We ran r2SCAN+U on monoclinic Cu₃O₅W (C2/m) and found that its net magnetic moment μ is 0.00 μB/atom.

We ran r²SCAN on cubic AgAu₃Cs₄ (Im3̄m) and found that its bulk elastic modulus is 13 GPa.

When AcPdO3 (Pnma) is calculated with r²SCAN, the shear elastic modulus is 27 GPa and the E is 76 GPa.

We ran r²SCAN on Co2P-type FeMnP and found that its highest magnetic moment on any atom is 3.34 μB, its volume magnetization μ0M is 1.34 T, its absolute value of the spin polarization at EF is 15 % and its energy gain of the FM state over the most stable alternative spin configuration is 14 meV per magnetic atom. Experimentally, it has an ordered moment of 2.6 μB (for Mn).

We ran HSE on tetragonal AgAlCd₂O₄ (I4̄2m) and found that its calculated bandgap is 1.36 eV.

We ran r2SCAN+U on Gd2VO5 (P21/m) and found that its highest magnetic moment on any atom is 6.86 μB, its volume magnetization μ0M is 0.00 T and its energy gain of the FM state over the most stable alternative spin configuration is -3 meV per magnetic atom.

When the (201) surface of LiTaNb2N4 (Pmma) is calculated with r²SCAN, the WF is 3.14 eV.

When the hexagonal C₃GaNb₄ (202̄1) surface (P6₃/mmc) is calculated with r²SCAN, the surface formation energy is 2.40 J m-2.

When rhombohedral Bi₃InTe₆ (R3m) is calculated with r2SCAN+rVV10, the net magnetic moment μ is 0.00 μB/atom.

We ran r²SCAN on orthorhombic Ga₂MnS₄ (Pna2₁) and found that its bulk elastic modulus is 46 GPa.

We ran r²SCAN on the (001) surface of B2N2Se (P2) and found that its surface formation energy is 0.02 J m-2.

When tetragonal Cu₂O₄Pb (I4₁/a) is calculated with r²SCAN, the mass per unit volume is 8.65 g cm⁻³ and the E_compound − E_competing phases is 4 meV atom⁻¹.